1. Ta2Mo5 [C2/m]: MACE-MPA-0 (machine-learned potential) volume 16.3 Å³/atom
2. Mg3Pt3Cu2 [Immm]: MS1 density of states within about 0.2 eV of the Fermi level 0.379 states/eV per atom
3. TiIrSi [P-62m]: PBEsol+SOC density of states within about 0.2 eV of the Fermi level 0.687 states/eV per atom
4. TaPt5 [P-62m]: r2SCAN meta-GGA volume 15.6 Å³/atom
5. Cu2ZnGeS3Te [P1], at a pressure of 4 GPa: HSE06 hybrid DFT calculated band gap 1.15 eV
6. ordered Na0.25Li0.75AuBr2 [R-3m], (0001) plane strained biaxially by +1.2%: r2SCANh calculated band gap 3.91 eV
7. CdZrSi2O7 [C2]: r2SCAN meta-GGA volume 12.4 Å³/atom
8. 15R-ZnS, uniaxial strain ∥ [0001]: -1.5%: Stillinger-Weber (force field) volume 19.7 Å³/atom; vs experiment: unstrained ZnS (15-layer polytype, R3m): volume 19.85 Å³/atom (diffraction)
9. IrCo3Ni4Ge4 [P3m1]: r2SCAN meta-GGA net magnetic moment 0.35 μB/atom
10. Y2C3N6 [C2/m], uniaxial strain ∥ [010]: +1%: HSE06 hybrid DFT volume 12.8 Å³/atom
11. Mn3Zn11 [Immm], (001) plane strained biaxially by -2%: r2SCAN meta-GGA (remark: doubtful) volume 14.2 Å³/atom
12. C4H10N4S2 [P-1], at 4 GPa: TASK mean electron effective mass 1.96 m_e